Simulation summary

At the r²SCAN level, Sc$_3$PtAu$_2$ (No. 123) shows a bulk modulus of 126 GPa. When NbS2 (3-layer polytype, R3m) is measured, the bulk modulus is 57 GPa (powder X-ray diffraction in a diamond anvil cell to 14 GPa). According to r²SCAN+D3(BJ), 2H-NbS$_2$ (No. 194) (2H-type trigonal prismatic starting geometry) has a bulk modulus of 53 GPa. According to MACE-MPA-0 (machine-learned potential), Mg2SnGeP4 (I-4) has a bulk modulus of 74 GPa. According to HSE, Pt$_2$B (No. 123) has a bulk modulus of 281 GPa. According to r²SCAN, Zr2FeN (P63/mmc) (remark: doubtful) has a bulk modulus of 137 GPa. According to PET-MAD-S 1.6 (machine-learned potential), Ta$_5$Au (No. 12) has a bulk modulus of 167 GPa. At the Stillinger-Weber (force field) level, Zn$_7$Se$_5$Te$_2$ (No. 160) shows a bulk modulus of 77 GPa. At the r²SCAN level, In$_2$BiSe (No. 166) (constrained to the In$_2$BiTe lattice) shows a bulk modulus of 33 GPa. According to GGA-PBEsol, ScNiZnAl (No. 216) has a bulk modulus of 120 GPa. At the AM05 level, vacancy-ordered double perovskite Rb$_2$SnCl$_6$ (constrained to the Cs$_2$SnCl$_6$ lattice) shows a bulk modulus of 7 GPa. At the GGA-PBEsol level, LiNbIrAl (No. 216) shows a bulk modulus of 181 GPa. At the rVV10 level, n-decane (C$_{10}$H$_{22}$) shows a bulk modulus of 12 GPa.